Simulation summary

| Compound | Symmetry | System | Theory | Remark | Result | observed |
|---|---|---|---|---|---|---|
| monoclinic MoPt$_{2}$Pd$_{2}$ | C2/m, no. 12 | - | MACE-MPA-0 (machine-learned potential) | - | bulk modulus B$_{0}$ 245 GPa | - |
| 1T-VTe$_{2}$ | - | - | BEEF-vdW | - | magnetic moment 0.39 μB per atom | - |
| PtWSe4 | R-3m | 1 + 1 superlattice | rev-vdW-DF2 | - | N(E) within ~0.4 eV of E$_{F}$ 0.352 states/eV per atom | - |
| tetragonal FeRuPt | I4mm, no. 107 | - | PET-OMat-S (machine-learned potential) | not the ground state | bulk modulus B$_{0}$ 213 GPa | - |
| orthorhombic HfSnPb | Amm2, no. 38 | superlattice with a 1 + 1 repeat | r2SCAN | - | N(E) within ~0.4 eV of E$_{F}$ 0.381 states/eV per atom | - |
| LaAuSbBi | Pmm2 | - | PBEsol | - | ΔH$_{f}$ -0.74 eV atom⁻¹ | - |
| hexagonal BaCo$_{3}$Pb$_{2}$ | P6/mmm, no. 191 | - | OFR2 | doubtful: it includes the strain energy of another functional's geometry | ΔH$_{f}$ 0.32 eV atom⁻¹ | - |
| trigonal ordered Mo$_{0.5}$W$_{0.5}$Al$_{5}$ | P321, no. 150 | superlattice with a 2 + 2 repeat | mBEEF | - | V/N 15.0 Å³/atom | - |
| tetragonal BaPdAgSb$_{2}$ | P4/nmm, no. 129 | - | PBEsol | - | N(E) within ~0.4 eV of E$_{F}$ 0.342 states/eV per atom | - |
| orthorhombic PNCl$_{2}$ | Cmc2$_{1}$, no. 36 | - | PET-MAD-S 1.6+D3(BJ) (machine-learned potential) | - | V/N 22.6 Å³/atom | PNCl2 (Pnma): volume 22.48 Å³/atom (120 K, diffraction) |
| orthorhombic ZrSnO$_{4}$ | Cmmm, no. 65 | superlattice with a 1 + 1 repeat | HSE06 | - | hole effective mass (harmonic mean over directions) 1.633 m₀ | - |
| LiCuAl2Se2S2 | C2 | 1 + 1 superlattice | PET-OMat-S (machine-learned potential) | - | V/N 20.9 Å³/atom | - |
| ZrNbC | P3m1 | 1 + 1 superlattice | rSCAN | - | N(E) within ~0.4 eV of E$_{F}$ 0.769 states/eV per atom | - |
| orthorhombic ordered Hf$_{0.5}$Ti$_{0.5}$Ag | Pmm2, no. 25 | superlattice with a 3 + 3 repeat | MACE-MPA-0 (machine-learned potential) | - | ΔH$_{f}$ -0.08 eV atom⁻¹ | - |
| ScTaN2 | R3m | - | r2SCAN | - | ΔH$_{f}$ -1.77 eV atom⁻¹ | - |
| tetragonal Pt$_{4}$Ag$_{2}$InGa | P4/mmm, no. 123 | superlattice with a 2 + 2 repeat | r2SCAN | - | ΔH$_{f}$ -0.36 eV atom⁻¹ | - |